First-principles data

crystal  symmetry  case  functional  remark  E$_{form}$ [eV per atom]  expt.
CN$_3$Nb$_3$Ta  Pmm2  -  DFT (PBEsol)  -  -1.10  -
AgTi  P4/nmm  -  r2SCAN meta-GGA  -  -0.06  formation enthalpy = -3.199 kJ/mol (powder, direct synthesis calorimetry)
GeS$_4$Se$_4$Sn$_3$  -  ultrathin sheet  DFT-LDA  -  -0.29  -
Hf2S3Se  Cm  -  PBE+D3(BJ)  -  -1.61  -
Bi$_2$GeTe$_4$  R3m  -  MACE-MPA-0 (machine-learned potential)  doubtful: it includes the strain energy of another functional's geometry  -0.22  Bi2GeTe4 (alloy, R-3m): formation enthalpy = -114 kJ/mol (quantitative DTA)
Ir$_3$SeTe$_5$  Cm  -  r2SCAN meta-GGA  -  -0.37  -
NbS$_3$SeSn  Cm  -  r2SCAN+SOC  doubtful: it includes the strain energy of another functional's geometry  -0.76  -
Se$_4$SnTa  P2/m  ultrathin sheet, 1 layer thick  DFT-LDA  doubtful: it includes the strain energy of another functional's geometry  -0.46  -
sodium antimonite  C2/c  -  TPSS  doubtful: it includes the strain energy of another functional's geometry  -1.56  -
BaPbZrNbO6  I4/mmm  -  DFT (PBEsol)  -  -2.72  -
Al$_8$AsP$_4$Sb$_3$  R3m  -  PET-MAD-S 1.6 (machine-learned potential)  -  -0.46  -
C$_2$TaV  R$\bar{3}$m  -  r2SCAN meta-GGA  doubtful: it includes the strain energy of another functional's geometry  -0.64  -
Cd$_3$Mg$_2$Te$_6$Zn  C222  -  DFT (PBE)  -  -0.59  -
SnZn$_3$  Pmmn  -  DFT (PBE)  -  0.08  -
ZrTiSnSiO8  I-4m2  -  RPBE  doubtful: it includes the strain energy of another functional's geometry  -2.26  -
BiSbSTe2  R3m  -  MACE-MPA-0+D3(BJ) (machine-learned potential)  -  -0.28  -
L12 Fe$_3$Ge  -  -  PET-OMat-S (machine-learned potential)  -  -0.10  -
Pt2SeTe3  Cm  -  MACE-MPA-0 (machine-learned potential)  -  -0.42  -
chalcopyrite copper gallium diselenide  -  -  DFT (PBEsol)  -  -0.46  formation enthalpy = -316.6 kJ/mol
cubic Rb3Bi  Fm-3m  -  r2SCAN+D3(BJ)  doubtful: it includes the strain energy of another functional's geometry  -0.49  -
GeN$_4$SiSn  P2$_1$/m  -  DFT (PBE)  -  -0.17  -
InO$_3$Sc  R$\bar{3}$  -  DFT (PBEsol)  doubtful: it includes the strain energy of another functional's geometry  -2.62  -
C11b PdTi$_2$  -  -  PET-OMat-S (machine-learned potential)  -  -0.46  -
Ni$_3$Te$_2$  P2$_1$/m  -  DFT (PBE)  -  -0.16  -